{"compound": "RbBO2", "space_group": "R-3c", "method": "r2SCAN0", "V/N [Å³/atom]": 15.9, "experimental value": "volume = 16.12 Å³/atom (293 K, diffraction)"}